Computed values

PdNiIn3 [P3m1]
functional: revPBE
remark: doubtful: it includes the strain energy of another functional's geometry
formation energy per atom: -0.2 eV atom⁻¹

beta-molybdenum digermanide
functional: GGA-PBEsol
remark: doubtful: it includes the strain energy of another functional's geometry
formation energy per atom: -0.2 eV atom⁻¹

CaAgP [P-62m]
functional: PBE+D3(BJ)
remark: doubtful: it includes the strain energy of another functional's geometry
formation energy per atom: -0.8 eV atom⁻¹

CaAg [Cmcm]
functional: DFT-LDA
remark: doubtful: it includes the strain energy of another functional's geometry
formation energy per atom: -0.3 eV atom⁻¹
lab value: formation enthalpy -56 kJ/mol (by solution calorimetry)

Ti4PdPt3SnSi3 [R3m]
functional: rSCAN
formation energy per atom: -0.9 eV atom⁻¹

TlI [Cmcm], sheet, 1 layer
functional: rev-vdW-DF2
formation energy per atom: -0.7 eV atom⁻¹

YLu3O6 [R3]
functional: SevenNet-0 (machine-learned potential)
formation energy per atom: -3.6 eV atom⁻¹

CsVBr3 [P63/mmc]
functional: GGA-PBE
remark: not the ground state; doubtful: it includes the strain energy of another functional's geometry
formation energy per atom: -1.5 eV atom⁻¹

Hf2Zr3N5 [C2/m]
functional: GGA-PBEsol
remark: doubtful: it includes the strain energy of another functional's geometry
formation energy per atom: -1.9 eV atom⁻¹

tetragonal perovskite strontium hafnate
functional: GGA-PBE
formation energy per atom: -3.4 eV atom⁻¹
lab value: SrHfO3 (Pnma): formation enthalpy -1784 kJ/mol (298 K, Kubaschewski's thermochemical tables)

BiSbTe3 [P2/m], sheet, 1 layer
functional: DFT-LDA
formation energy per atom: -0.1 eV atom⁻¹

TiMo6 [C2/m]
functional: GGA-PBEsol
formation energy per atom: -0.1 eV atom⁻¹

silica [I-4]
functional: SevenNet-l3i5 (machine-learned potential)
formation energy per atom: -2.8 eV atom⁻¹
lab value: SiO2 (phase not stated): formation enthalpy -908.3 kJ/mol, or -3.138 eV/atom (298 K)

ordered InTe0.25Se0.5S0.25, free-standing 2D crystal
functional: GGA-PBE
formation energy per atom: -0.5 eV atom⁻¹

GaSc3SeTe5 [Pm]
functional: GGA-PBE
formation energy per atom: -1.0 eV atom⁻¹

In3AlB2P3Sb3 [P31m]
functional: GGA-PBEsol
formation energy per atom: 0.0 eV atom⁻¹